First-principles data

PBE predicts that AgZnPS4 [#82] has a theoretical least direct gap of 2.44 eV. In experiments on AgZnPS4 (Pna21), the band gap is 2.76 eV (powder, optical gap).

PBEsol, at 300 K with vibrations gives lithium zinc phosphide (Li4ZnP2) [#166] a volume at 300 K with vibrations by PBEsol of 14.41 Å³ per atom.

r2SCAN gives TlVO2(TeO3) [#9] a net magnetic moment of 0.00 μB per atom.

r2SCAN+rVV10 gives thallium silver zinc telluride (TlAgZnTe2) [#119] a net magnetic moment of 0.00 μB per atom.

r2SCAN+rVV10 predicts that manganese arsenide (MnAs2) [#24] has a mean electron effective mass of 0.49 electron masses.

PBEsol gives ThAgTl [P63mc] a volume of 24.8 Å³ per atom.

r2SCAN+rVV10 predicts that CdSb2S3I2 [C2/m] has a density of 4.95 g/cm³, an energy above competing phases of 36 meV/atom and a cohesive energy of 2.83 eV/atom.

HSE06 predicts that CsLuS2 [P63/mmc] has a theoretical least direct gap of 3.88 eV.

r2SCAN predicts that YAgS2 [P3121] (no spin) has a formation energy of -1.55 eV per atom.

r2SCAN predicts that NaOCN [#160] has a highest vibration at Γ, without the longitudinal shift of 2270 cm⁻¹, a strongest Raman line between 120 and 400 cm⁻¹ of 123 cm⁻¹, a scattering efficiency of the strongest Raman line between 120 and 400 cm⁻¹ of 165.7 10⁻⁹ per cm and steradian, a scattering efficiency of all the Raman lines between 120 and 400 cm⁻¹, longitudinal ones aside of 172.5 10⁻⁹ per cm and steradian and a share of the strongest Raman line between 120 and 400 cm⁻¹ in the spectrum's area of 72 %.

PBEsol gives NaRh2As2 [I4/mmm] a resistivity at 300 K of 44.1 μΩ cm.

r2SCAN+D4 predicts that Cu4O(SO4) [#82] has a net magnetic moment of 0.00 μB per atom.

r2SCAN predicts that sodium magnesium titanium sulfide (Na2MgTiS4) [#82] has a density of 2.04 g/cm³, an energy above competing phases of 63 meV/atom and a cohesive energy of 4.03 eV/atom.

r2SCAN+rVV10 gives Ba3SiO [Pnma] a net magnetic moment of 0.00 μB per atom.

r2SCAN gives barium mercury arsenide (Ba2Hg2As) [#166] a theoretical band gap of 0.00 eV.

PBEsol gives thorium germanide (ThGe) [#225] a resistivity at 300 K of 28.7 μΩ cm.